First-principles data

According to r²SCAN+rVV10, Bi4O4I3Cl [#38] has a theoretical smallest direct band-gap energy Eg,dir of 1.90 eV and a theoretical electronic band gap Eg with SOC included of 1.46 eV. Measurements on Bi4O4I3Cl (alloy, P4/nmm) find a band gap of 1.81 eV (optical absorption edge).

At the r²SCAN level, 2-MnP4 [#2] shows a theoretical smallest direct band-gap energy Eg,dir of 0.72 eV. Experimentally, MnP4 (monoclinic 8-layer (8L), C2/c) has a band gap of 0.28 eV (single crystal, thermal gap, twice the resistivity activation energy, resistivity vs temperature).